DFT results

When the (100) surface plane of orthorhombic CaMgCu (Pbcm, #57) (t<sub>film</sub> = 5.7 Å) is calculated with HSE (remark: doubtful: it includes the strain energy of another functional's geometry), the surface energy γ is 0.65 J/m².
When the (001) surface plane of orthorhombic IrAl<sub>3</sub> (Cmcm, #63) (t<sub>film</sub> = 16.9 Å) is calculated with MS-B86bl, the near-Fermi-level density of states (DOS, window half-width ≈ 0.2 eV) is 0.273 states/eV per atom.
We ran vdW-DF on the (11-20) surface plane of trigonal SrOs<sub>2</sub>O<sub>6</sub> (P-31m, #162) (t<sub>film</sub> = 10.6 Å) (remark: doubtful: the cells may differ in a second way, such as a distortion that only some of them made, so their differences needn't come from the stated change) and found that its VBM depth below vacuum is 4.58 eV.
When the (101) surface plane of tetragonal BaPbCl<sub>4</sub> (P4/mmm, #123) (t<sub>film</sub> = 8.2 Å) is calculated with GGA-PBEsol, the EA is 3.48 eV.
When the (100) surface plane of tetragonal CaNi<sub>2</sub>Ga<sub>2</sub> (P4/nmm, #129) (t<sub>film</sub> = 6.2 Å) is calculated with r²SCAN, the surface energy γ is 1.22 J/m².
We ran HSE06+D3(BJ) on neutral Ta<sub>i</sub> in monoclinic TaSnPt<sub>2</sub>Se<sub>8</sub> (Pm, #6) (periodic cell with 24 atoms) and found that its near-Fermi-level density of states (DOS, window half-width ≈ 0.4 eV) is 0.210 states/eV per atom.
When neutral v<sub>F</sub> (2-fold site) in monoclinic PdHF<sub>6</sub> (C2/m, #12) (periodic cell with 32 atoms) is calculated with PBEsol+DMFT, the highest long-lived on-site d-electron moment in the paramagnetic (PM) phase is 0.679 μ_B and the largest instantaneous d-shell moment m<sub>inst</sub> is 1.353 μ_B.
We ran r²SCAN on monoclinic Co<sub>6</sub>Ga<sub>2</sub>Al<sub>4</sub>ZnIn (C2/m, #12) and found that its atomic volume is 13.3 Å3/atom.
When neutral H<sub>i</sub> in trigonal InAl<sub>3</sub>PAs<sub>3</sub> (P3m1, #156) (48-atom supercell, referenced to the pure elements) is calculated with MACE-MPA-0 (machine-learned potential), the defect formation enthalpy ΔH<sub>f</sub> is 1.20 eV.
When the (001) surface of Hf2Sn (I4/mmm) (19.2 Å film) is calculated with r²SCAN, the average nearest-neighbor distance is 3.016 Å, the slab thickness between the outermost nuclei is 17.44 Å and the shortest interatomic distance is 2.996 Å.
We ran WC on Sn<sub>Al</sub> (next to 4 Rh and 4 Ru) in tetragonal Ru<sub>3</sub>RhAl<sub>4</sub> (P4/mmm, #123) (substituted fraction x = 1/16) (remark: doubtful) and found that its near-Fermi-level density of states (DOS, window half-width ≈ 0.4 eV) is 0.559 states/eV per atom.
When neutral v<sub>Fe</sub> in cubic TiMnFe<sub>4</sub> (F-43m, #216) (periodic cell with 24 atoms) is calculated with optB88-vdW, the near-Fermi-level density of states (DOS, window half-width ≈ 0.4 eV) is 1.195 states/eV per atom, the spin polarization near E<sub>F</sub> is 11.48 %, the total spin magnetic moment of the cell is 34.09 μ_B and the largest local magnetic moment (spin contribution) is 3.248 μ_B.
When the (10-11) surface plane of rhombohedral Mg<sub>4</sub>Au<sub>2</sub>In (R-3m, #166) (t<sub>film</sub> = 11.9 Å) is calculated with r2SCAN+SOC, the electron work function is 3.77 eV.
When a (010)-oriented film of CaNiAl (around 8 Å in thickness, indices relative to the ordered structure's axes, outermost Ni exchanged for Pd) is calculated with GGA-PBEsol, the average nearest-neighbor distance is 2.620 Å, the thickness d from the bottommost to the topmost atom is 6.738 Å and the nearest-neighbour distance from a substitution site to the rest of the slab is 2.442 Å.
When the (110) surface plane of monoclinic Rb<sub>2</sub>IrO<sub>2</sub>F<sub>4</sub> (C2/m, #12) (t<sub>film</sub> = 20.7 Å) is calculated with r²SCAN, the magnetic moment per atom is 0.11 Bohr magnetons per atom.
We ran r²SCAN on the (010) surface plane of orthorhombic KTl<sub>2</sub>Br<sub>3</sub> (Immm, #71) (t<sub>film</sub> = 9.8 Å) and found that its VBM depth below vacuum is 5.73 eV.
When Cd<sub>Sn</sub> in tetragonal AuAg<sub>2</sub>Sn (P4/mmm, #123) (substituted fraction x = 1/8) is calculated with GGA-PBEsol, the near-Fermi-level density of states (DOS, window half-width ≈ 0.4 eV) is 0.301 states/eV per atom.
When C<sub>N</sub> in rhombohedral Sr<sub>4</sub>N<sub>2</sub>BrI (R-3m, #166) (substituted fraction x = 1/8) is calculated with HSE, the computed gap between the highest occupied and lowest unoccupied levels is 1.417 eV and the total spin magnetic moment of the cell is 1 μ_B.
We ran GGA-PBEsol on Cr2AgS4 (C2/m) and found that its atomic volume is 17.4 Å3/atom.
We ran HSEsol on Mo substituting for Fe in HfFeAl5 (P4/mmm) (1 in 4) and found that its near-Fermi-level density of states (DOS, window half-width ≈ 0.4 eV) is 0.333 states/eV per atom.
We ran HSE on S<sub>Se</sub> (site 2 of 2) in monoclinic ordered PbSe<sub>0.5</sub>Te<sub>0.5</sub> (P2/m, #10) (substituted fraction x = 1/6) (remark: doubtful: the cells may differ in a second way, such as a distortion that only some of them made, so their differences needn't come from the stated change) and found that its computed largest gap near E<sub>F</sub> is 0.959 eV. When undoped PbSe0.5Te0.5 (alloy, Fm-3m) is measured, the band gap is 0.3 eV (300 K, optical gap).
When the (110) surface plane of cubic PaO<sub>2</sub> (Fm-3m, #225) (t<sub>film</sub> = 3.8 Å) is calculated with r²SCAN, the surface energy γ is 1.26 J/m².
When the (100) surface of NiTa2O6 (P42/mnm) (7.1 Å film) is calculated with HSE12s, the VBM depth below vacuum is 9.11 eV.
We ran HSE on the (110) surface plane of monoclinic NiSn<sub>6</sub>Bi (C2/m, #12) (t<sub>film</sub> = 10.3 Å) and found that its near-Fermi-level density of states (DOS, window half-width ≈ 0.2 eV) is 0.365 states/eV per atom.
When the (010) surface of GaAl4PAs4 (Cm) (8.0 Å film) is calculated with DFT-LDA, the EA is 4.40 eV.
We ran rVV10 on Pb<sub>Nb</sub> (site 1 of 2) in NbS<sub>3</sub>-I (substituted fraction x = 1/8) and found that its near-Fermi-level density of states (DOS, window half-width ≈ 0.4 eV) is 0.243 states/eV per atom.
When the (11-20) surface plane of trigonal Mo<sub>3</sub>Co<sub>2</sub>NiSi<sub>3</sub> (P3m1, #156) (t<sub>film</sub> = 5.7 Å) is calculated with r²SCAN, the electron work function is 4.60 eV.
When a (110)-oriented film of Co<sub>2</sub>ZnSi (around 11 Å in thickness, indices relative to the ordered structure's axes, outermost Co exchanged for Fe) is calculated with r²SCAN, the magnetic moment per atom is 0.55 Bohr magnetons per atom.
We ran HSE06+D3(BJ) on monoclinic Hf<sub>2</sub>TiTe<sub>6</sub> (C2/m, #12) and found that its computed band-gap energy is 0.00 eV.
We ran GGA-PBEsol on GdPtP (P-6m2) and found that its near-Fermi-level density of states (DOS, window half-width ≈ 0.2 eV) is 0.404 states/eV per atom, its ⟨v<sub>F</sub>⟩ is 4.363 10⁵ m/s, its spin polarization near E<sub>F</sub> is -5.12 % and its largest local magnetic moment (spin contribution) is 6.998 μ_B.
When C<sub>N</sub> in cubic Mg<sub>4</sub>VN<sub>4</sub> (P-43m, #215) (dopant: C, 25%) is calculated with DFT-LDA, the near-Fermi-level density of states (DOS, window half-width ≈ 0.4 eV) is 0.014 states/eV per atom, the total spin magnetic moment of the cell is 0.000 μ_B and the largest local magnetic moment (spin contribution) is 0.000 μ_B.
We ran GGA-PBEsol on Sc substituting for Ta (site 1 of 2) in SrTa4O11 (P6322) (1 in 8) and found that its total spin magnetic moment of the cell is 2 μ_B and its largest local magnetic moment (spin contribution) is 0.130 μ_B.